Calculations on Ga2SSe2 (space group Imm2) (-1% biaxial strain in the (001) plane) with r2SCAN+D3(BJ) yield a computed band gap of 1.8 eV.
With HISS+SOC, we obtain for ordered HfS1.25Te0.75 (space group Pm) (+1.6% strain along the [100] axis, no transverse cell relaxation) (remark: doubtful) a computed band gap of 0.5 eV.
In experiments on PbSnO3 (Fd-3m), the band gap is 2.8 eV (powder, UV-vis diffuse reflectance). With hybrid DFT (HSE06), we obtain for PbSnO3 (space group R-3c) a computed band gap of 2.9 eV.
With MS2, we obtain for ordered In0.5Al0.5As0.5Sb0.5 (space group Pmm2) (uniaxially strained by -1.2% along [010]) a computed band gap of 0.6 eV.
Experiment gives Ag2S (P21/c) a band gap of 1.0 eV (300 K). Calculations on disilver sulfide (space group Cmcm) with evGW0@r2SCAN yield a computed band gap of 1.9 eV.
In experiments on Al2O3 (C2/m), the band gap is 7.4 eV (θ). Calculations on theta-aluminum(III) oxide (space group C2/m) with hybrid DFT (HSE06) yield a computed band gap of 6.6 eV.
With DFT (r2SCAN), we obtain for SrCaO2 (space group P4/mmm) a computed band gap of 3.9 eV.
With hybrid DFT (HSE06), we obtain for intermetallic Ca2PdRh (space group Fm-3m) (lattice parameters set to Ca2PdAu values) a computed band gap of 0.0 eV.